F2HLi (I-4m2)
functional: HSE06 hybrid DFT
calculated band gap: 9.8 eV

F4O2Rb2W (Cm)
functional: r2SCAN meta-GGA
calculated band gap: 4.6 eV

rubidium copper sulfide RbCuS (Cmcm)
functional: DD-r²SCANH with spin-orbit coupling
calculated band gap: 3.8 eV

I2N2Te2Zr3 (C2/m)
functional: HSE06 hybrid DFT
calculated band gap: 0.1 eV

orthorhombic CsPbCl3 (Pnma)
functional: r²SCAN+rVV10
calculated band gap: 2.7 eV

calcium zinc tungsten nitride Ca2ZnWN4 (I-4)
functional: HSE06 hybrid DFT
calculated band gap: 3.9 eV

cesium rubidium sodium hydride CsRb3NaH5 (P4/nmm)
functional: HSE06 hybrid DFT
calculated band gap: 3.6 eV

RbB5C (P4mm)
functional: GW (G0W0@r²SCAN)
calculated band gap: 2.0 eV

yttrium silver selenide YAgSe2 (P-421m)
functional: r2SCAN meta-GGA
calculated band gap: 1.4 eV

intermetallic LiScRhSn (F-43m)
functional: DFT (PBE)
calculated band gap: 0.0 eV

cesium indium oxide CsInO2 (R-3m)
functional: r2SCAN meta-GGA
calculated band gap: 2.7 eV

lithium beryllium fluoride LiBeF3 (Cc)
functional: HSE06 hybrid DFT
calculated band gap: 9.9 eV

rubidium strontium arsenide RbSrAs (Pnma)
functional: HSE06 hybrid DFT
calculated band gap: 1.9 eV

orthorhombic BH4Li
functional: HSE06 hybrid DFT
calculated band gap: 8.4 eV

cubic perovskite HfO3Pb
functional: HSE06 hybrid DFT
calculated band gap: 3.5 eV
experiment: HfO3Pb (perovskite, Pbam): band gap = 3.4 eV (optical measurement)

AgMgInI6 (R3)
functional: r²SCAN+rVV10
calculated band gap: 1.7 eV

Hg2(OH)Cl (Cm)
functional: r2SCAN meta-GGA
calculated band gap: 2.4 eV

Rb2CuRhBr6 (I4/m)
functional: r²SCAN+rVV10
calculated band gap: 0.5 eV

scandium aluminum molybdenum oxide ScAlMoO6 (P321)
functional: r²SCAN+U
calculated band gap: 2.4 eV

Br2GeH3N (Cm)
functional: HSE06 hybrid DFT
calculated band gap: 3.6 eV

Ga4GeS2Si (I-4)
functional: HSE06 hybrid DFT
calculated band gap: 1.9 eV

lithium strontium phosphide LiSrP (Pnma)
functional: r²SCAN+rVV10
calculated band gap: 1.6 eV

I-AuBr
functional: HSE06 hybrid DFT
calculated band gap: 2.6 eV

Aurivillius-phase Bi2O9SrTa2 (Cmc21)
functional: an optimally tuned hybrid with spin-orbit coupling
calculated band gap: 4.3 eV
experiment: band gap = 3.94 eV (photoconductivity)

intermetallic Cs3AuSn4 (Pmmn)
functional: HSE06 hybrid DFT
calculated band gap: 1.0 eV

KLaNb4O12 (Amm2)
functional: HSE06 hybrid DFT
calculated band gap: 3.5 eV

calcium palladium boride CaPd3B (Pm-3m)
functional: r2SCAN meta-GGA
calculated band gap: 0.0 eV

rhombohedral SbI3 (R-3)
functional: HSE06 hybrid DFT
calculated band gap: 2.6 eV
experiment: band gap = 2.2 eV

GaGeTe (R-3m)
functional: HSE06 hybrid DFT
calculated band gap: 0.9 eV

Li2AlB2 (R-3m)
functional: r²SCAN+rVV10
calculated band gap: 0.0 eV

sodium zinc indium telluride NaZn2InTe4 (Pmn21), start: r²SCAN
functional: GW (G0W0@r²SCAN)
calculated band gap: 2.3 eV

B3Na3O9Sm2 (Amm2)
functional: HSE06 hybrid DFT
remark: 4f levels left out
calculated band gap: 5.5 eV